Task: estimate the r²SCAN+rVV10 result for Ga2Pt (space group Cmce).
Answer: atomic volume 16.7 A^3/atom
Experiment gives Ga2Pt (Fm-3m) a volume of 17.21 Å³/atom (diffraction).

Task: estimate the r²SCAN+rVV10 result for Cl6Dy4MgO4 (space group R-3m).
Answer: atomic volume 19.8 A^3/atom

Task: estimate the r²SCAN result for IrLaP (space group P213).
Answer: atomic volume 20.9 A^3/atom

Task: estimate the r²SCAN result for Li3B2 (space group I41/amd).
Answer: atomic volume 12.9 A^3/atom

Q: What does PBEsol give for AlGaPt (space group F-43m)?
A: The atomic volume is 17.1 A^3/atom.

Q: What does r²SCAN+rVV10 give for CaCl3ISr (space group P21)?
A: The atomic volume is 28.9 A^3/atom.

Q: What does r²SCAN+rVV10 give for Be2Cl6CsNa (space group P1)?
A: The atomic volume is 25.3 A^3/atom.

Task: estimate the r²SCAN+rVV10 result for Bi2OSr4 (space group I4mm).
Answer: atomic volume 31.2 A^3/atom

Task: estimate the r²SCAN result for TiTcH3 (space group P4/nmm).
Answer: atomic volume 7.7 A^3/atom

Task: estimate the r²SCAN result for PbHfF6 (space group R-3).
Answer: atomic volume 21.3 A^3/atom

Q: What does r²SCAN give for HfRuSi (space group P-62m)?
A: The atomic volume is 15.5 A^3/atom.

Q: What does r²SCAN+rVV10 give for BiSeTh (space group P4/nmm)?
A: The atomic volume is 27.9 A^3/atom.

Task: estimate the r²SCAN+rVV10 result for kesterite-type Cu2GeTe4Zn.
Answer: atomic volume 26.8 A^3/atom

Task: estimate the r²SCAN result for CdHg2Li4Pd (space group R-3m).
Answer: atomic volume 16.2 A^3/atom

Q: What does r²SCAN give for GeMoTi6 (space group R-3m)?
A: The atomic volume is 16.4 A^3/atom.

Q: What does r²SCAN give for Ag2PrZn (space group Fm-3m)?
A: The atomic volume is 21.3 A^3/atom.

Q: What does r²SCAN+rVV10 give for Li2AlTeI3 (space group Cm)?
A: The atomic volume is 33.4 A^3/atom.

Q: What does r²SCAN+rVV10 give for RbAlSiTe4 (space group I222)?
A: The atomic volume is 37.1 A^3/atom.

Task: estimate the r²SCAN+rVV10 result for AsF6Na (space group R-3).
Answer: atomic volume 12.7 A^3/atom

Q: What does r²SCAN+rVV10 give for Ag2AsF5O (space group Imm2)?
A: The atomic volume is 16.6 A^3/atom.

Task: estimate the r²SCAN result for Al2CaSe4 (space group Fddd).
Answer: atomic volume 25.4 A^3/atom

Task: estimate the HSE06 result for stannite CuGaSe4Zn2 (space group I-42m).
Answer: atomic volume 22.7 A^3/atom

Task: estimate the PBE result for BiRhY (space group F-43m).
Answer: atomic volume 24.8 A^3/atom

Task: estimate the r²SCAN result for Cd2GeO6Si (space group R3).
Answer: atomic volume 10.8 A^3/atom

Q: What does r²SCAN+rVV10 give for PbIn2Te4 (space group R-3m)?
A: The atomic volume is 32.2 A^3/atom.

Q: What does r²SCAN give for HfSbTe (space group Immm)?
A: The atomic volume is 25.4 A^3/atom.

Q: What does r²SCAN give for AlNaO8S2 (space group C2/m)?
A: The atomic volume is 11.6 A^3/atom.

Task: estimate the r²SCAN+rVV10 result for PtTe2 (space group P-3m1).
Answer: atomic volume 25.0 A^3/atom
Experimentally, it has a volume of 24.43 Å³/atom (diffraction).

Task: estimate the r²SCAN result for shandite-type Pb2Rh3S2.
Answer: atomic volume 19.0 A^3/atom

Q: What does r²SCAN+rVV10 give for CaHIS (space group Ima2)?
A: The atomic volume is 27.8 A^3/atom.

Task: estimate the r²SCAN result for As3Ba2CuMn2 (space group P63/mmc).
Answer: atomic volume 25.1 A^3/atom

Q: What does r²SCAN+rVV10 give for BeF3Na (space group C2221)?
A: The atomic volume is 10.5 A^3/atom.